{"formula": "SiTe", "sg": "Cmc21", "case": "sheet, 3 layers", "xc": "r2SCAN+D3(BJ)", "computed smallest direct gap [eV]": 0.757}
{"formula": "Rb2KRhF6", "sg": "Fm-3m, cubic", "xc": "HISS", "computed smallest direct gap [eV]": 6.073}
{"formula": "LaAgO", "sg": "P4/nmm", "case": "(100) surface, 6.0 Å film", "xc": "r²SCAN", "computed smallest direct gap [eV]": 0.315}
{"formula": "Cu2CrS4", "sg": "I-42m, tetragonal", "case": "2D sheet, 2 layers", "xc": "r2SCAN+rVV10", "computed smallest direct gap [eV]": 0.829}
{"formula": "Pb2STe", "sg": "C2/m, monoclinic", "xc": "r²SCAN", "computed smallest direct gap [eV]": 0.907}
{"formula": "MgZn4S4Se (100) surface", "sg": "Imm2, orthorhombic", "case": "7.7 Å film", "xc": "HSE", "computed smallest direct gap [eV]": 3.365}
{"formula": "Rb2PdH2", "sg": "I4/mmm", "xc": "TASK", "computed smallest direct gap [eV]": 2.573}
{"formula": "Cd4ZnTe5 (010) surface", "sg": "Cm, monoclinic", "case": "4.5 Å film", "xc": "r²SCAN", "computed smallest direct gap [eV]": 2.444, "measured": "Cd0.8Zn0.2Te (alloy, F-43m): optical gap = 1.57 eV (300 K, transmission cut-on energy, optical transmission)"}
{"formula": "dicalcium plumbide (Ca2Pb)", "sg": "Pnma, orthorhombic", "case": "(100) slab, 11.0 Å film", "xc": "HSEsol", "computed smallest direct gap [eV]": 0.898, "measured": "bulk Ca2Pb (PbCl2 type, Pnma): band gap = 0.46 eV"}
{"formula": "Ra2TeH2", "case": "(101)-oriented slab, about 8 Å thick (on the ordered crystal's own axes), with I for the outermost H", "xc": "HSE", "computed smallest direct gap [eV]": 2.902}
{"formula": "ScAgTe2O8", "sg": "Cmmm", "case": "(010) surface, 10.7 Å film", "xc": "HSE", "computed smallest direct gap [eV]": 1.119}
{"formula": "γ-TeO2", "sg": "P212121", "case": "(100) surface, 10.7 Å film", "xc": "HISS", "computed smallest direct gap [eV]": 4.621, "measured": "bulk TeO2 (alpha-TeO2 (paratellurite), P41212): smallest direct gap = 3.79 eV (powder, diffuse reflectance spectroscopy)"}
{"formula": "RbNa2Bi (100) surface", "sg": "Pmmn, orthorhombic", "case": "10.9 Å film", "xc": "HSE", "computed smallest direct gap [eV]": 0.706}
{"formula": "SrSnTeO6 (11-20) surface", "sg": "P312, trigonal", "case": "5.3 Å film", "xc": "r²SCAN", "computed smallest direct gap [eV]": 2.524}
{"formula": "KRhSe2", "sg": "R3m", "case": "(11-20) surface, 9.6 Å film", "xc": "r²SCAN", "computed smallest direct gap [eV]": 0.405}
{"formula": "Ba2Ca2SbBiS", "sg": "I4mm, tetragonal", "xc": "r2SCAN+SOC", "computed smallest direct gap [eV]": 0.445}
{"formula": "Ge3O4 (010) surface", "sg": "Pbam, orthorhombic", "case": "16.7 Å film", "xc": "r2SCAN+rVV10", "computed smallest direct gap [eV]": 1.947}
{"formula": "aluminum thiophosphate (AlPS4)", "sg": "C2/m, monoclinic", "xc": "r2SCAN+D3(BJ)", "computed smallest direct gap [eV]": 2.499}
{"formula": "Zn2SnSiN4 (110) surface", "sg": "Pmn2_1, orthorhombic", "case": "8.4 Å film", "xc": "r2SCAN+D3(BJ)-ATM", "computed smallest direct gap [eV]": 0.939}
{"formula": "KLuO2 (11-20) surface", "sg": "P6_3/mmc, hexagonal", "case": "5.0 Å film", "xc": "HISS+SOC", "computed smallest direct gap [eV]": 3.210}
{"formula": "Zn2Sn2GeO8 (100) surface", "sg": "C2/m, monoclinic", "case": "10.4 Å film", "xc": "HSE06@PBE", "computed smallest direct gap [eV]": 3.801}
{"formula": "Mg3SSe2 (100) surface", "sg": "Immm, orthorhombic", "case": "9.5 Å film", "xc": "SCAN", "computed smallest direct gap [eV]": 1.535}
{"formula": "scheelite-type lithium scandium tetrafluoride", "xc": "r²SCAN", "computed smallest direct gap [eV]": 7.017}
{"formula": "BaPdO3", "sg": "P6_3mc, hexagonal", "xc": "HISS", "computed smallest direct gap [eV]": 4.569}